DFT results

r2SCAN+rVV10 run on K2C2O4·H2O (space group C2/c) finished: self-trapping energy for holes = 1.25 eV, depth of the hole polaron level = 3.24 eV
r2SCAN+U run on AgMnTeO6 (space group C2, no. 5) finished: calculated minimum direct band gap = 0.77 eV
HSE06 run on H4Si3O4 (space group P2_1/c, no. 14) finished: calculated band-gap energy = 7.49 eV
the Wannier-Mott model (on r2SCAN's masses and permittivity) run on cubic barium stannate (remark: by the Wannier-Mott model) finished: calculated excitonic binding energy entering the optical bandgap = 0.11 eV
HSEsol run on WO3 (space group I-42d) finished: cell volume per atom = 16.4 A^3/atom [lab value: WO3 (P21/c): volume 13.24 Å³/atom (diffraction)]
r²SCAN run on Ti4Ta3GaAlC6 (space group P2/m, no. 10) finished: formation enthalpy = -0.80 eV atom⁻¹
r²SCAN run on ordered WSe1.5S0.5 (11-2) surface (space group Cm, no. 8) (remark: may be polar) finished: surface energy γ = 0.64 J/m^2
r²SCAN run on ZrNbC2 (space group P6_3/mmc, no. 194) finished: formation enthalpy = -0.78 eV atom⁻¹
HSE06 run on Se9S2 (space group C2, no. 5) finished: calculated band-gap energy = 2.54 eV
r2SCAN+rVV10 run on BeSnF4 (space group P3) finished: net magnetization = 0.00 μB per atom
r2SCAN+U run on Ca3MoO6 (space group R3) (remark: without LO-TO splitting) finished: highest-frequency Γ mode without LO–TO splitting = 776 cm⁻¹
r²SCAN run on Ag20Bi3RuF32 (space group I-4, no. 82) (remark: the magnetic order is undecided) finished: net magnetization = 0.09 μB per atom
r²SCAN run on NaGdOs3Si3 (001) surface (space group P4/nmm, no. 129) finished: workfunction = 1.85 eV
r²SCAN run on ScAg12 (space group Im-3) finished: calculated band-gap energy = 0.00 eV
HSE06 run on KTlIn2Se4 (space group P4/mcc, no. 124) finished: calculated minimum direct band gap = 2.75 eV, calculated band gap in the presence of spin-orbit coupling = 2.42 eV
r²SCAN run on Ca4Ga6O12(O2) (space group R3m, no. 160) finished: self-trapping energy for holes = 1.60 eV, depth of the hole polaron level = 3.12 eV, STH level depth on oxygen = 3.12 eV
HSEsol run on Lu15W8MoO48 (space group P1, no. 1) finished: calculated band-gap energy = 1.93 eV
r²SCAN run on NiRhAs (space group P4/nmm, no. 129) finished: G-modulus = 72 GPa, elastic modulus (E) = 193 GPa
r²SCAN run on Lu6WO12 (space group R-3), (0001) surface finished: surface energy γ = 0.94 J/m^2
r2SCAN+rVV10 run on AsSe2 (space group C2, no. 5) finished: calculated minimum direct band gap = 1.40 eV
r2SCAN+U run on MnMo2O4 (space group Fd-3m, no. 227) (remark: the magnetic order is undecided) finished: net magnetization = 0.00 μB per atom
r²SCAN run on La4Ni3Os (space group Pmm2) finished: G-modulus = 9 GPa, elastic modulus (E) = 26 GPa
PET-MAD corrected by r2SCAN+U, by classical dynamics run on Ti3GeO8 (space group P-4m2), element: O, temperature: 1200, vacancies: 2 finished: log10 of the O tracer diffusion coefficient (or its upper bound) at 1200 K with 2% O vacancies, from MD with a DFT-corrected potential = -7.52 cm²/s, log O-ion conductivity (or upper bound) at 1200 K with 2% O vacancies = -1.57 log₁₀ of S/cm, activation energy for O diffusion with 2% O vacancies from MD with a DFT-corrected potential = 0.66 eV
r²SCAN run on CoAlGeO5 (space group Cc, no. 9), no spin finished: G-modulus = 138 GPa, elastic modulus (E) = 348 GPa